{"formula": "monoclinic ordered In₂S₁.₅Te₁.₅", "sg": "C2/m, monoclinic", "xc": "DFT-LDA", "density of states N(E) averaged over approximately EF ± 0.2 eV [states/eV per atom]": 0.159}
{"formula": "tetragonal BiSc₂InN₄", "sg": "P4/mmm, tetragonal", "case": "(001)-plane biaxial strain: +2%", "xc": "optB86b-vdW", "density of states N(E) averaged over approximately EF ± 0.2 eV [states/eV per atom]": 0.138}
{"formula": "Sr2RuSnO6", "sg": "I4/m", "xc": "RPBE", "density of states N(E) averaged over approximately EF ± 0.2 eV [states/eV per atom]": 0.500, "spin polarization near EF [%]": -99.95, "largest atomic spin magnetic moment [μB]": 1.402}
{"formula": "rhombohedral nickel(II) carbonate", "sg": "R3̄c, rhombohedral", "case": "+1% biaxial strain in (0001), no Poisson relaxation", "xc": "r2SCAN meta-GGA", "largest atomic spin magnetic moment [μB]": 1.688, "strain-induced change in total energy [meV per atom]": 1.967, "average in-plane stress (tensile positive) [GPa]": 4.018, "measured": "NiCO3 (R-3c): ordered moment = 1.9 μB (for Ni, at 4.5 K, by neutron diffraction, on a powder)"}
{"formula": "SnGeHfZrO6", "sg": "R3m", "xc": "MACE-MPA-0 (machine-learned potential)", "isotropic shear modulus μ (Hill approximation) [GPa]": 41.14, "Hill-averaged Young's modulus [GPa]": 110.0, "elastic modulus C11 [GPa]": 215.5, "elastic modulus C12 [GPa]": 111.1, "elastic modulus C13 [GPa]": 68.45, "elastic modulus C33 [GPa]": 134.9}
{"formula": "trigonal TiNb₃Si₂C₆", "sg": "P3m1, trigonal", "xc": "DFT-LDA", "density of states N(E) averaged over approximately EF ± 0.4 eV [states/eV per atom]": 0.310}
{"formula": "Mg2AuGe", "sg": "F-43m", "case": "on the lattice of Mg2CuGe", "xc": "r2SCAN meta-GGA", "density of states N(E) averaged over approximately EF ± 0.2 eV [states/eV per atom]": 0.479, "average electron speed at the Fermi level [10⁵ m/s]": 8.170}
{"formula": "ZnTe", "sg": "P63mc", "xc": "SevenNet-l3i5+D3(BJ) (machine-learned potential)", "V/N [Å³/atom]": 28, "measured": "ZnTe (F-43m): volume = 28.22 Å³/atom (diffraction)"}